With M11, we obtain for Pb$_2$S$_3$Sn$_4$Te$_3$ (space group Pm) (remark: doubtful) a computed direct band gap of 3.817 eV.
With HSE06 hybrid DFT, we obtain for Pb$_2$SSnSrTe$_3$ (space group Pm) (+1% uniaxial strain along [100]) a computed direct band gap of 1.321 eV, a hole effective mass (harmonic mean over directions) of 0.154 m_e, an E$_{strained}$ − E$_{unstrained}$ of 0.336 meV per atom and a uniaxial normal stress (compression negative) of 0.330 GPa.
With evGW0@r2SCAN, we obtain for C$_2$N$_2$Se$_2$Sn (space group P-1) (at 1 GPa) a computed direct band gap of 3.571 eV.
With DFT-LDA, we obtain for hafnium tungsten oxide (HfW$_2$O$_8$) (space group P-3m1) (+1% biaxial strain in the (0001) plane) a computed direct band gap of 3.482 eV.
Calculations on indium gallium phosphide (InGaP$_2$) (space group P3m1) (+3% biaxial strain in the (0001) plane) with HSE06 hybrid DFT yield a computed direct band gap of 0.978 eV and a hole effective mass (harmonic mean over directions) of 0.249 m_e. Measurements on unstrained Ga0.5In0.5P (alloy, F-43m) find a band gap of 1.98 eV.
Calculations on Cs$_2$F$_4$O$_2$Te (space group I4/mmm) (at 1 GPa) with HSE06 hybrid DFT yield a computed direct band gap of 5.335 eV.
With HSE06+D3(BJ), we obtain for C$_6$Cl$_3$F$_3$ (space group C2/c) a computed direct band gap of 4.942 eV.
Calculations on C$_{10}$H$_{16}$N$_2$Se$_2$ (space group P-1) (at 1 GPa) with BEEF-vdW yield a computed direct band gap of 2.477 eV.
Calculations on ClGaS (space group Amm2) (+0.75% biaxial strain in the (001) plane) with r2SCAN+D3(BJ) yield a computed direct band gap of 3.243 eV.
Calculations on strontium vanadium oxide (Sr$_3$V$_2$O$_8$) (space group R-3m) (+2% biaxial strain in the (10-10) plane, other dimensions held) with N12 yield a computed direct band gap of 3.688 eV. In experiments on unstrained Sr3V2O8 (R-3m), the band gap is 3.45 eV (powder, 295 K, UV-visible diffuse reflectance).
Calculations on indium gallium sulfide (InGaS$_3$) (space group P6$_1$) with GAM yield a computed direct band gap of 2.485 eV. Experiment gives InGaS3 (P61) a band gap of 2.73 eV (imaging spectroscopic ellipsometry).
With WC, we obtain for AuRhSe2 (space group P63/mmc) (+4.5% shear strain between [0001] and [11-20]) (remark: doubtful: the gap is so narrow that the bands may be crossed or inverted) a computed direct band gap of 0.673 eV.
With r2SCAN0, we obtain for MgPb$_5$Se$_3$Te$_3$ (space group P3m1) (-4.5% biaxial strain in the (11-20) plane) a computed direct band gap of 1.452 eV.
Calculations on ZnSc2SnO6 (space group R3) with DD-r2SCANH yield a computed direct band gap of 5.686 eV and a median photon energy hν for optical transitions of 10.72 eV.
Calculations on silver cadmium gallium selenide (AgCd$_2$GaSe$_4$) (space group Cm) (-1% biaxial strain in the (010) plane) with r2SCANh yield a computed direct band gap of 0.660 eV. In the lab, unstrained AgCd2GaSe4 (Pmn21) shows a band gap of 1.7 eV (293 K, optical absorption edge).
Calculations on lead zinc oxide (PbZn$_2$O$_3$) (space group Immm) (at 10 GPa) with DD-RSH-CAM+SOC yield a computed direct band gap of 2.992 eV.
With HSE06 hybrid DFT, we obtain for BaO$_{12}$Sc$_2$Te$_4$ (space group P-1) (-1.2% uniaxial strain along [100]) a computed direct band gap of 4.902 eV and a median photon energy hν for optical transitions of 8.849 eV.
Calculations on BaCa$_2$OP$_2$Sr (space group I4mm) with AM05 yield a computed direct band gap of 0.764 eV.
With LAK, we obtain for silver oxide (Ag$_2$O$_3$) (space group Fdd2) (+1% biaxial strain in the (100) plane) a computed direct band gap of 0.884 eV.
With HSE06 hybrid DFT, we obtain for AlNaS$_4$Si (space group I-4) a computed direct band gap of 5.186 eV.
With DFT (PBEsol), we obtain for ilmenite-type GeMnO$_3$ (space group R-3) (-1% biaxial strain in the (0001) plane) a computed direct band gap of 1.137 eV.
Calculations on barium lanthanum oxide (Ba$_2$La$_2$O$_5$) (space group P2$_1$/c) (+1.5% biaxial strain in the (001) plane, other dimensions held) with PBE0 yield a computed direct band gap of 5.960 eV.
Calculations on AsO$_8$Sc$_2$V (space group I-4) with DSH yield a computed direct band gap of 5.454 eV.
With HSE06 hybrid DFT, we obtain for potassium zinc cadmium arsenide (K$_2$ZnCdAs$_2$) (space group P-4m2) a computed direct band gap of 0.844 eV.
With r2SCAN meta-GGA, we obtain for AlBrI$_2$ (space group P-1) a computed direct band gap of 3.756 eV.
With HSE06 hybrid DFT, we obtain for strontium silver tin selenide (SrAg$_2$SnSe$_4$) (space group I-42m) (remark: doubtful) a computed direct band gap of 1.340 eV.
Calculations on Ge$_2$O$_6$SrZn (space group R-3) with DFT (PBEsol) yield a computed direct band gap of 3.129 eV.
Calculations on AsSe$_3$Tl$_3$ (space group R3m) (+1.5% uniaxial strain along [1-100]) with HSE06@PBE yield a computed direct band gap of 1.041 eV. In experiments on unstrained AsSe3Tl3 (R3m), the band gap is 1.3 eV.
With r2SCAN meta-GGA, we obtain for zinc nitride (ZnN$_2$) (space group C2/m) (on the lattice of HgN2) (remark: doubtful) a computed direct band gap of 0.930 eV.
With DFT-LDA, we obtain for Mg3Sn2ZnO6 (space group P4mm) (at 4.5 GPa) a computed direct band gap of 1.695 eV.
With HSEsol, we obtain for magnesium scandium hafnium oxide (MgSc$_2$HfO$_6$) (space group P-6m2) a computed direct band gap of 2.122 eV.
Calculations on wurtzite AlAs (space group P63mc) (+1% uniaxial strain along [0001]) with GW (G₀W₀@PBE) yield a computed direct band gap of 2.517 eV. Experiment gives unstrained AlAs (F-43m) a smallest direct gap of 3.1 eV (0 K, at zone centre).